Task: estimate the r2SCANh+SOC result for a Cd-on-Pb substitution in alpha-PbO [P4/nmm] (1 in 16).
Answer: computed widest band gap in the vicinity of the Fermi level 2.208 eV and computed electronic gap between occupied and empty levels 2.208 eV
Measurements on undoped PbO (P4/nmm) find a band gap of 1.94 eV (300 K, optical absorption).